Computed values

DFT (r2SCAN) gives NbGa3 [I4/mmm] an electron-phonon resistivity at 300 K of 25.0 micro-ohm cm. Experimentally, TiSi2 (Fddd) has a resistivity of 16.9 μΩ cm (295 K). DFT (r2SCAN) predicts that C54 TiSi2 [Fddd] has an electron-phonon resistivity at 300 K of 11.0 micro-ohm cm. DFT (r2SCAN) predicts that ordered W0.75Mo0.25 [P4/mmm] has an electron-phonon resistivity at 300 K of 5.5 micro-ohm cm. DFT (r2SCAN) predicts that Ca2Zn6Ge3 [P-62m] has an electron-phonon resistivity at 300 K of 57.0 micro-ohm cm. PBEsol with spin–orbit coupling gives NiIr8 [I4/mmm] an electron-phonon resistivity at 300 K of 19.0 micro-ohm cm. PBEsol with spin–orbit coupling predicts that RhPtSb2 [P-3m1] has an electron-phonon resistivity at 300 K of 22.0 micro-ohm cm. PBEsol with spin–orbit coupling predicts that V6SnSb [Pm-3] has an electron-phonon resistivity at 300 K of 86.0 micro-ohm cm. DFT (r2SCAN) gives La4As3 [I-43d] an electron-phonon resistivity at 300 K of 230.0 micro-ohm cm. DFT (r2SCAN) gives Ti2GeSi3 [C2221] an electron-phonon resistivity at 300 K of 13.0 micro-ohm cm. DFT (r2SCAN) predicts that La4Pd12Cu [Im-3m] has an electron-phonon resistivity at 300 K of 10.0 micro-ohm cm. DFT (PBEsol) gives Ca3Pd2Ga2 [Pbcm] an electron-phonon resistivity at 300 K of 62.0 micro-ohm cm. PBEsol with spin–orbit coupling predicts that C15 LaPt2 [Fd-3m] has an electron-phonon resistivity at 300 K of 38.0 micro-ohm cm. In the lab, MnAl3 (phase not stated) shows a resistivity of 500 μΩ cm. DFT (PBEsol) predicts that MnAl3 [I4/mmm] has an electron-phonon resistivity at 300 K of 32.0 micro-ohm cm. DFT (r2SCAN) gives La3TiSb5 [P63/mcm] an electron-phonon resistivity at 300 K of 49.0 micro-ohm cm. DFT (r2SCAN) predicts that Zr2NiSi [P21/m] has an electron-phonon resistivity at 300 K of 59.0 micro-ohm cm. PBEsol with spin–orbit coupling predicts that Zr6RuSb2 [P-62m] has an electron-phonon resistivity at 300 K of 100.0 micro-ohm cm. DFT (r2SCAN) gives B2 YAu [Pm-3m] an electron-phonon resistivity at 300 K of 28.0 micro-ohm cm. PBEsol with spin–orbit coupling predicts that ZrPtAl [P-62c] has an electron-phonon resistivity at 300 K of 150.0 micro-ohm cm. Measurements on SrCrO3 (Pm-3m) find a resistivity of 400 μΩ cm (cubic perovskite, 298 K, printed as conductivity). DFT (PBEsol) gives perovskite SrCrO3 an electron-phonon resistivity at 300 K of 32.0 micro-ohm cm. In the lab, LaS (Fm-3m) shows a resistivity of 30 μΩ cm (NaCl type). DFT (r2SCAN) predicts that rock-salt LaS [Fm-3m] has an electron-phonon resistivity at 300 K of 17.0 micro-ohm cm. As measured, La2Ni2In (P4/mbm) has a resistivity of 63 μΩ cm (tetragonal Mo2FeB2 type, single crystal, along c, 300 K, electrical transport). DFT (r2SCAN) gives La2Ni2In [P4/mbm] an electron-phonon resistivity at 300 K of 67.0 micro-ohm cm. Experiment gives Mo3Ge (Pm-3n) a resistivity of 33.5 μΩ cm. DFT (r2SCAN) predicts that A15 Mo3Ge [Pm-3n] has an electron-phonon resistivity at 300 K of 15.0 micro-ohm cm. DFT (r2SCAN) gives ScTe [P63/mmc] an electron-phonon resistivity at 300 K of 82.0 micro-ohm cm. DFT (r2SCAN) predicts that TaFeP [Pnma] has an electron-phonon resistivity at 300 K of 47.0 micro-ohm cm. DFT (r2SCAN) predicts that Hf2RhAu3 [P4mm] has an electron-phonon resistivity at 300 K of 47.0 micro-ohm cm. DFT (r2SCAN) predicts that CaRhIn [Pnma] has an electron-phonon resistivity at 300 K of 19.0 micro-ohm cm. DFT (r2SCAN) gives SmIrIn2 [Cmcm] an electron-phonon resistivity at 300 K of 35.0 micro-ohm cm. As measured, Fe3Al (Fm-3m) has a resistivity of 80 μΩ cm. DFT (PBEsol) predicts that D03-ordered Fe3Al has an electron-phonon resistivity at 300 K of 16.0 micro-ohm cm. DFT (r2SCAN) gives Y5SiS4 [I4/m] an electron-phonon resistivity at 300 K of 20.0 micro-ohm cm. In the lab, Mo5Si3 (I4/mcm) shows a resistivity of 45.9 μΩ cm (tetragonal T1). DFT (r2SCAN) predicts that tetragonal Mo5Si3 has an electron-phonon resistivity at 300 K of 44.0 micro-ohm cm. DFT (r2SCAN) gives Pd4Se [P-421c] an electron-phonon resistivity at 300 K of 54.0 micro-ohm cm. DFT (r2SCAN) predicts that FeB-type HfSi [Pnma] has an electron-phonon resistivity at 300 K of 18.0 micro-ohm cm.